DFT results

compound & space group & system & experiment & theory & remark & highest-frequency Γ mode without LO–TO splitting [cm-1] \\
\hline
Ruddlesden-Popper Ba$_{2}$ZrO$_{4}$ & - & -4.5% biaxial strain parallel to (001), zero out-of-plane strain & - & SevenNet-l3i5+D3(BJ) (machine-learned potential) & without LO-TO splitting & 685 \\
layered hexagonal MgMoN$_{2}$ & - & under biaxial strain of +4.5% in the (10$\bar{1}$0) plane & - & vdW-DF3-opt1 & without LO-TO splitting & 718 \\
ordered Mg$_{0.2}$Zn$_{0.8}$Se$_{0.8}$Te$_{0.2}$ & Cm, No. 8 & - & - & HSE06 & without LO-TO splitting & 290 \\
stibnite diantimony trisulfide & Pnma, No. 62 & - & - & r2SCAN+D3(BJ) & without LO-TO splitting & 345 \\
Ga$_{3}$Al$_{3}$P$_{2}$Sb$_{4}$ & P3m1, No. 156 & +1.5% uniaxial deformation along [11$\bar{2}$0], cell otherwise fixed & - & PET-OMat-S (machine-learned potential) & without LO-TO splitting & 401 \\
orthorhombic divanadium pentoxide & Pmmn, No. 59 & +1% biaxial strain parallel to (001), zero out-of-plane strain & unstrained V2O5 (Pmmn): highest zone-centre phonon 992 cm⁻¹ (Raman spectroscopy) & r2SCAN & without LO-TO splitting & 1050 \\
ordered Si$_{0.5}$Ge$_{0.5}$ & P3m1, No. 156 & under biaxial strain of +1.5% in the (0001) plane & Si0.5Ge0.5 (diamond-type random alloy, Fd-3m): highest zone-centre phonon 490 cm⁻¹ (film, 300 K, Raman scattering) & PBEsol & without LO-TO splitting & 404 \\
Gd$_{3}$As$_{2}$Bi & P$\bar{3}$m1, No. 164 & - & - & HSE06 & without LO-TO splitting & 185 \\
CrB-type nickel monoboride & - & +3% [010]/[100] shear strain & - & HSE06 & without LO-TO splitting & 797 \\
rhombohedral lanthanum gallium oxide & - & +3.6% biaxial strain parallel to (0001), zero out-of-plane strain & - & PBEsol & without LO-TO splitting & 605 \\
Sn$_{3}$ZnO$_{4}$ & Amm2, No. 38 & - & - & HSE06+D3 & without LO-TO splitting & 533 \\
LuCuSe2 & C2/m & - & - & r2SCAN & without LO-TO splitting & 211 \\
Al$_{5}$InAs$_{6}$ & P$\bar{3}$1m, No. 162 & under uniaxial strain of -1% in the [1$\bar{1}$00] direction & - & r2SCAN & without LO-TO splitting & 358 \\
HfIn$_{2}$Al & I$\bar{4}$m2, No. 119 & - & - & r2SCAN & without LO-TO splitting & 221 \\
Nb$_{3}$V$_{2}$Cr & Cmmm, No. 65 & under biaxial strain of +1.2% in the (001) plane & - & PBEsol & without LO-TO splitting & 263 \\
MoNi & Pmma, No. 51 & in the MoPt lattice & - & PBEsol & without LO-TO splitting & 158 \\
Hf2RhZn & P4/mmm & - & - & PET-OMAD-S (machine-learned potential) & without LO-TO splitting & 166 \\
ordered Cs$_{0.5}$Na$_{0.5}$HI$_{2}$ & I422, No. 97 & - & - & PET-MAD-S 1.6 (machine-learned potential) & without LO-TO splitting & 834 \\
SbN$_{9}$ & R$\bar{3}$, No. 148 & at p = 6 GPa & - & PET-OMat-S+D3(BJ) (machine-learned potential) & without LO-TO splitting & 2283 \\
ZnGa$_{2}$STe$_{2}$Se & P1, No. 1 & under biaxial strain of -0.8% in the (100) plane & - & PBEsol & without LO-TO splitting & 316 \\
BSeCl & Amm2, No. 38 & - & - & PET-OMAD-S+D3(BJ) (machine-learned potential) & doubtful: it relaxed to a cell whose proportions differ from the given one's by over 8%; without LO-TO splitting & 991 \\
ω-titanium & - & +2.4% uniaxial deformation along [1$\bar{1}$00], cell otherwise fixed & - & PBEsol & without LO-TO splitting & 220 \\
SrMgGaAl$_{2}$ & Imm2, No. 44 & - & - & PBEsol & without LO-TO splitting & 318 \\
Sn4Se3Te & R-3m & +0.75% biaxial strain in the (0001) plane & - & PET-OMat-S (machine-learned potential) & without LO-TO splitting & 153 \\
CsRbLiInH$_{6}$ & P3m1, No. 156 & - & - & r2SCAN & without LO-TO splitting & 1374 \\
HgAlTeBr & P3m1, No. 156 & - & - & PBEsol & without LO-TO splitting & 461 \\
Li$_{2}$H$_{6}$PtO$_{6}$ & P$\bar{3}$, No. 147 & under biaxial strain of -0.75% in the (0001) plane & - & rVV10 & without LO-TO splitting & 3403 \\
ordered RbNa$_{0.5}$Li$_{0.5}$Te & P$\bar{4}$m2, No. 115 & - & - & PET-OMat-S (machine-learned potential) & without LO-TO splitting & 246 \\
PbVO2H & P4/mmm & - & - & r2SCAN & not the ground state; without LO-TO splitting & 1269 \\
CdAl$_{2}$ & Fm$\bar{3}$m, No. 225 & - & - & SOGGA & without LO-TO splitting & 217 \\
CsCl-type potassium hydride & - & +2.4% biaxial strain parallel to (001), zero out-of-plane strain & - & r2SCAN+D4 & without LO-TO splitting & 414 \\
ordered CrIn$_{0.5}$Ga$_{0.5}$O$_{4}$ & Imm2, No. 44 & in the Mo$_{2}$InGaO$_{8}$ lattice & - & SevenNet-l3i5 (machine-learned potential) & without LO-TO splitting & 590 \\